First-principles data

| formula | space group | theory | cell volume per atom [Å³/atom] | observed |
|---|---|---|---|---|
| AuAsS | Pca21, no. 29 | HSE06+D3 | 21.9 | - |
| elpasolite-type Cs2NaAlF6 | - | DFT-PBEsol | 15.8 | Cs2NaAlF6 (R-3m): volume 16.42 Å³/atom (diffraction) |
| YScN2 | R-3m, no. 166 | DFT-PBEsol | 12.7 | - |
| BaSr3Cu4O8 | Cm, no. 8 | DFT-PBEsol | 14.6 | - |
| BeCu2I4 | I-42m, no. 121 | DFT-r2SCAN | 29.7 | - |
| iron | R-3m, no. 166 | EAM (force field) | 12.3 | Fe (Im-3m): volume 11.64 Å³/atom (10 K, diffraction) |
| V6MoGe | Pm-3, no. 200 | DFT-r2SCAN | 13.7 | - |
| BaMgO2 | Pnma, no. 62 | MACE-MPA-0 (machine-learned potential) | 16.3 | - |
| NiCu4Al5 | P4/mmm, no. 123 | DFT-r2SCAN | 12.6 | - |
| ZrIn2Al | I4/mmm | r2SCAN+D3(BJ) | 20.3 | - |
| ZrMn6AlInSn4 | P-6m2, no. 187 | DFT-PBEsol | 16.2 | - |
| Ca2AgAu3Si2S8 | P2, no. 3 | DFT-PBEsol | 21.8 | - |
| Li8Be4SnGe3 | P-43m, no. 215 | DFT (LDA) | 12.3 | - |
| KLaHf2O6 | C2/m, no. 12 | r2SCAN-L | 18.7 | - |
| AgCu8 | C2/m | DFT-r2SCAN | 12.1 | - |
| In2Ga2Al2AsSb5 | P1, no. 1 | MACE-MPA-0 (machine-learned potential) | 30.6 | - |
| Cu2InAlTe4 | I-42m | DFT (LDA) | 27.5 | - |
| Pt2AuCu3Pd2 | Fmmm, no. 69 | DFT-PBEsol | 13.9 | - |
| Ag8Sb | I4/mmm | MACE-MPA-0 (machine-learned potential) | 18.8 | - |
| titanium orthosilicate | Pmmm, no. 47 | LDA+U | 9.1 | - |
| Ca2PN3 | Cmce, no. 64 | DFT-PBEsol | 12.4 | - |
| sudovikovite (platinum diselenide) | - | r2SCAN+D3(BJ) | 20.9 | volume 20.18 Å³/atom (diffraction) |
| K2Li3AgV2O8 | P-4, no. 81 | DFT-r2SCAN | 13.1 | - |
| Ca2RuH6 | Fm-3m, no. 225 | DFT-PBEsol | 10.0 | - |
| Y3Ge2Si2 | C2/m, no. 12 | DFT-PBEsol | 20.6 | - |
| YGaSe2 | R3m, no. 160 | AM05 | 25.5 | - |
| GeSi7C2 | Cm | GFN1-xTB (tight binding) | 17.9 | - |
| BaGaSbF | P4/nmm | DFT-PBEsol | 23.9 | - |
| Rb2SrSn2Se4 | C2/m, no. 12 | DFT-PBEsol | 32.1 | - |
| Hf2NbMoC4 | R3m, no. 160 | DFT-PBEsol | 11.3 | - |
| Zr2CoGa3 | P63/mmc, no. 194 | MACE-MPA-0 (machine-learned potential) | 16.0 | - |
| BaZnBiSb | I4/mmm, no. 139 | PET-OMAD-S (machine-learned potential) | 30.0 | - |